Within r²SCAN, zinc-blende AlAs in #216 is found to have a bulk over shear modulus of 1.68, a longitudinal sound speed of 6.06 km/s, a transverse sound speed of 3.49 km/s, a mean sound speed of 3.88 km/s, a Debye temperature of 406 K and a minimum lattice thermal conductivity of 0.90 W/(m K). Experiment gives it a longitudinal speed of sound of 5.7 km/s (approximate, derived from GaAs/AlAs superlattice line frequencies with elastic model, along growth axis, Raman folded acoustic phonons) and a Debye temperature of 417 K (cubic, 300 K).
TiNi9Zn2 in P4/mmm was studied in r²SCAN (remark: metallic, and in good metals electrons carry most of the heat), where its bulk over shear modulus equals 2.20, its longitudinal sound speed equals 6.05 km/s, its transverse sound speed equals 3.22 km/s, its mean sound speed equals 3.59 km/s, its Debye temperature equals 479 K and its minimum lattice thermal conductivity equals 1.4 W/(m K).
(C12H10O4N2)Cl2 in #5 was studied in r²SCAN+rVV10, where its bulk over shear modulus equals 2.81, its longitudinal sound speed equals 4.16 km/s, its transverse sound speed equals 2.04 km/s, its mean sound speed equals 2.29 km/s, its Debye temperature equals 311 K and its minimum lattice thermal conductivity equals 0.95 W/(m K).
Within r²SCAN, SrMgCu in C2/m (remark: metallic, and in good metals electrons carry most of the heat) is found to have a bulk over shear modulus of 2.52, a longitudinal sound speed of 3.59 km/s, a transverse sound speed of 1.83 km/s, a mean sound speed of 2.05 km/s, a Debye temperature of 203 K and a minimum lattice thermal conductivity of 0.45 W/(m K).
Within r²SCAN+rVV10, ErW(CN)8·4H2O in P4/nmm is found to have a bulk over shear modulus of 2.28, a longitudinal sound speed of 4.90 km/s, a transverse sound speed of 2.58 km/s, a mean sound speed of 2.88 km/s, a Debye temperature of 358 K and a minimum lattice thermal conductivity of 0.97 W/(m K).
Within r²SCAN+rVV10, La6CP2S3 in #12 (remark: metallic, and in good metals electrons carry most of the heat) is found to have a bulk over shear modulus of 1.73, a longitudinal sound speed of 5.23 km/s, a transverse sound speed of 2.99 km/s, a mean sound speed of 3.32 km/s, a Debye temperature of 336 K and a minimum lattice thermal conductivity of 0.72 W/(m K).
Within r²SCAN+rVV10, CrTa2S6 (chromium tantalum sulfide) in #12 is found to have a bulk over shear modulus of 1.69, a longitudinal sound speed of 3.63 km/s, a transverse sound speed of 2.09 km/s, a mean sound speed of 2.32 km/s, a Debye temperature of 255 K and a minimum lattice thermal conductivity of 0.59 W/(m K).
Rh2GaSi (rhodium gallium silicide) in #123 was studied in r²SCAN (remark: metallic, and in good metals electrons carry most of the heat), where its bulk over shear modulus equals 4.58, its longitudinal sound speed equals 5.33 km/s, its transverse sound speed equals 2.19 km/s, its mean sound speed equals 2.48 km/s, its Debye temperature equals 312 K and its minimum lattice thermal conductivity equals 0.96 W/(m K).
MnRh4Al3 intermetallic in #47 was studied in r²SCAN (remark: metallic, and in good metals electrons carry most of the heat), where its bulk over shear modulus equals 1.81, its longitudinal sound speed equals 6.46 km/s, its transverse sound speed equals 3.64 km/s, its mean sound speed equals 4.05 km/s, its Debye temperature equals 508 K and its minimum lattice thermal conductivity equals 1.4 W/(m K).
Mg3ZrAu4 in P4/mmm was studied in r²SCAN (remark: metallic, and in good metals electrons carry most of the heat), where its bulk over shear modulus equals 2.75, its longitudinal sound speed equals 3.70 km/s, its transverse sound speed equals 1.83 km/s, its mean sound speed equals 2.05 km/s, its Debye temperature equals 233 K and its minimum lattice thermal conductivity equals 0.59 W/(m K).
Within r²SCAN+rVV10, AgZnBi in C2/m (remark: metallic, and in good metals electrons carry most of the heat) is found to have a bulk over shear modulus of 3.26, a longitudinal sound speed of 2.92 km/s, a transverse sound speed of 1.36 km/s, a mean sound speed of 1.53 km/s, a Debye temperature of 162 K and a minimum lattice thermal conductivity of 0.40 W/(m K).
Within r²SCAN, Lu3Os intermetallic in #62 (remark: metallic, and in good metals electrons carry most of the heat) is found to have a bulk over shear modulus of 2.12, a longitudinal sound speed of 3.24 km/s, a transverse sound speed of 1.74 km/s, a mean sound speed of 1.94 km/s, a Debye temperature of 200 K and a minimum lattice thermal conductivity of 0.45 W/(m K).
Cu13CrSi3S16 in #218 was studied in r²SCAN (remark: metallic, and in good metals electrons carry most of the heat), where its bulk over shear modulus equals 2.44, its longitudinal sound speed equals 5.67 km/s, its transverse sound speed equals 2.92 km/s, its mean sound speed equals 3.27 km/s, its Debye temperature equals 378 K and its minimum lattice thermal conductivity equals 0.96 W/(m K).
Y6Ge2AsTe3 in #12 was studied in r²SCAN+rVV10 (remark: metallic, and in good metals electrons carry most of the heat), where its bulk over shear modulus equals 1.50, its longitudinal sound speed equals 4.77 km/s, its transverse sound speed equals 2.84 km/s, its mean sound speed equals 3.14 km/s, its Debye temperature equals 311 K and its minimum lattice thermal conductivity equals 0.64 W/(m K).
Within r²SCAN, Ba2Ag4Zn3Al intermetallic in #115 (remark: metallic, and in good metals electrons carry most of the heat) is found to have a bulk over shear modulus of 4.86, a longitudinal sound speed of 3.17 km/s, a transverse sound speed of 1.27 km/s, a mean sound speed of 1.44 km/s, a Debye temperature of 150 K and a minimum lattice thermal conductivity of 0.39 W/(m K).
ZrW2O8 (zirconium tungsten oxide) in #198 was studied in r²SCAN, where its bulk over shear modulus equals 3.08, its longitudinal sound speed equals 5.35 km/s, its transverse sound speed equals 2.55 km/s, its mean sound speed equals 2.86 km/s, its Debye temperature equals 327 K and its minimum lattice thermal conductivity equals 0.85 W/(m K). Experiment gives it a Debye temperature of 311 K (calorimetric, low-temperature heat capacity).
Zr3BN in #63 was studied in r²SCAN (remark: metallic, and in good metals electrons carry most of the heat), where its bulk over shear modulus equals 1.89, its longitudinal sound speed equals 6.73 km/s, its transverse sound speed equals 3.75 km/s, its mean sound speed equals 4.17 km/s, its Debye temperature equals 503 K and its minimum lattice thermal conductivity equals 1.3 W/(m K).
Ba2SnSbO6 in #225 was studied in r²SCAN (remark: metallic, and in good metals electrons carry most of the heat), where its bulk over shear modulus equals 1.68, its longitudinal sound speed equals 6.19 km/s, its transverse sound speed equals 3.56 km/s, its mean sound speed equals 3.96 km/s, its Debye temperature equals 481 K and its minimum lattice thermal conductivity equals 1.2 W/(m K).
Within r²SCAN, Cs2Mo3O9(SeO3) in #173 is found to have a bulk over shear modulus of 2.13, a longitudinal sound speed of 3.92 km/s, a transverse sound speed of 2.11 km/s, a mean sound speed of 2.35 km/s, a Debye temperature of 277 K and a minimum lattice thermal conductivity of 0.71 W/(m K).
Nb8N (niobium nitride) in #136 was studied in r²SCAN (remark: metallic, and in good metals electrons carry most of the heat), where its bulk over shear modulus equals 3.55, its longitudinal sound speed equals 5.66 km/s, its transverse sound speed equals 2.56 km/s, its mean sound speed equals 2.89 km/s, its Debye temperature equals 336 K and its minimum lattice thermal conductivity equals 0.92 W/(m K).
Within r²SCAN, BaLa2Ni9 intermetallic in #166 (remark: metallic, and in good metals electrons carry most of the heat) is found to have a bulk over shear modulus of 3.10, a longitudinal sound speed of 4.35 km/s, a transverse sound speed of 2.07 km/s, a mean sound speed of 2.33 km/s, a Debye temperature of 278 K and a minimum lattice thermal conductivity of 0.76 W/(m K).
Within r²SCAN, Y2GaAs (yttrium gallium arsenide) in #63 (remark: metallic, and in good metals electrons carry most of the heat) is found to have a bulk over shear modulus of 1.52, a longitudinal sound speed of 5.07 km/s, a transverse sound speed of 3.01 km/s, a mean sound speed of 3.33 km/s, a Debye temperature of 341 K and a minimum lattice thermal conductivity of 0.73 W/(m K).
Within r²SCAN, SrLaGaGe (strontium lanthanum gallium germanide) in #38 (remark: metallic, and in good metals electrons carry most of the heat) is found to have a bulk over shear modulus of 1.50, a longitudinal sound speed of 4.12 km/s, a transverse sound speed of 2.45 km/s, a mean sound speed of 2.71 km/s, a Debye temperature of 264 K and a minimum lattice thermal conductivity of 0.54 W/(m K).
Within r²SCAN, Sr2Pd2Ga3 intermetallic in #12 (remark: metallic, and in good metals electrons carry most of the heat) is found to have a bulk over shear modulus of 2.67, a longitudinal sound speed of 3.53 km/s, a transverse sound speed of 1.76 km/s, a mean sound speed of 1.98 km/s, a Debye temperature of 205 K and a minimum lattice thermal conductivity of 0.47 W/(m K).